DFT (PBE) predicts that HgSnSe2 in R-3m (remark: without LO-TO splitting) has a maximum zone-center phonon frequency (no LO-TO splitting) of 125 cm-1.
optB88-vdW predicts that Hg3Cd3SSe5 in P3m1 has a heat of formation of -0.4 eV per atom.
DFT (PBEsol) gives a two-dimensional structure of GeSb2Te4 (+0.75% in-plane biaxial strain) a strain energy of 0.798 meV atom⁻¹ and a mean in-plane 2D stress (positive = tensile) of 0.820 N/m.
PBE0@PBE predicts that GaAlN2 in Pmn21 (+3% biaxial strain in the (100) plane, other dimensions held) has a calculated band gap of 4.3 eV.
DFT (PBEsol) predicts that TiNbO4 in Cmmm (-3% biaxial strain in the (100) plane, other dimensions held) has a mean NN distance of 1.930 angstrom, a minimum distance from Ti to its nearest neighbors of 1.898 angstrom and a distance from titanium to the furthest atom in its first coordination sphere of 1.949 angstrom.
GFN1-xTB (tight binding) predicts that Sn3SiGe4 in P-43m (under biaxial strain of +1.6% in the (001) plane, other dimensions fixed) has a strain energy of 6.206 meV atom⁻¹ and an avg. in-plane stress (+ = tension) of 2.230 GPa.
PBEsol+U predicts that Sn2ZrTiO6 in P4mm (remark: doubtful: it includes the strain energy of another functional's geometry) has a total-energy difference E − E_Pmm2 of -8.05 meV atom⁻¹.
DFT (PBE) gives MgCr2O4 in Fd-3m (on the lattice of MgTi2O4) a maximum local spin moment of 2.844 μ_B. Experiment gives unstrained MgCr2O4 (Fd-3m) an ordered moment of 2.63 μB (for Cr, 4.2 K).
PET-MAD-S 1.6 (machine-learned potential) predicts that TlBiSeTe in R3m (-1% biaxial strain in the (0001) plane) has an atomic volume of 33 Å³/atom.
MACE-MPA-0 (machine-learned potential) gives SnCs2GeCl6 in P4/mmm a heat of formation of -1.5 eV per atom.
GFN1-xTB (tight binding) gives AlGa2As3 in Cc an atomic volume of 23 Å³/atom.
PW91 predicts that MgGeN2 in P3m1 (under uniaxial strain of +1.6% in the [0001] direction) has an atomic volume of 13 Å³/atom.
DFT (PBE) gives CoTaC2 in Pnma a maximum local spin moment of 0.000 μ_B.
hybrid DFT (HSE06) gives a sheet of AsNbSe4 a calculated band gap of 0.0 eV.
DFT (PBEsol) predicts that Zn2CdSSe2 in P3m1 (remark: doubtful) has a relative permittivity ε_r (electronic contribution, averaged over directions) of 7.132 and a mean long-wavelength refractive index of 2.671.
optB88-vdW predicts that WN2 in P-6m2 (under uniaxial strain of +1% in the [1-100] direction) has a calculated lowest direct bandgap of 1.418 eV.
DFT (LDA) predicts that VMoS2Se2 in P-6m2 (+2.4% biaxial strain in the (0001) plane) has a magnetic moment per atom of 0.1 μB per atom.
revPBE+D3(BJ) gives ZnMg5O6 in C2/m (biaxially strained by +0.75% in the (010) plane) a calculated lowest direct bandgap of 3.459 eV.
DFT (r2SCAN) predicts that RuTi2SeS2 in C2 has an electronic density of states near the Fermi level (within about 0.4 eV) of 0.666 states/eV per atom.
DFT (PBEsol) gives wurtzite HgS in P63mc an atomic volume of 26 Å³/atom. Experimentally, HgS (F-43m) has a volume of 25.05 Å³/atom (diffraction).
SevenNet-0 (machine-learned potential) predicts that a two-dimensional structure of VSe2 has a lowest optical phonon frequency at Γ (imaginary shown as negative) of 118.1 cm-1.
DFT (r2SCAN) predicts that Sn2Co3Ag3 in R-3m (remark: doubtful: it includes the strain energy of another functional's geometry) has a heat of formation of 0.3 eV per atom.
LAK predicts that SnTaBa2O6 in P4/mmm has an atomic volume of 15 Å³/atom.
DFT (r2SCAN) predicts that 2H-SiC in P63mc (+1.5% biaxial strain in the (0001) plane, other dimensions held) has a lowest optical phonon frequency at Γ (imaginary shown as negative) of 270.9 cm-1.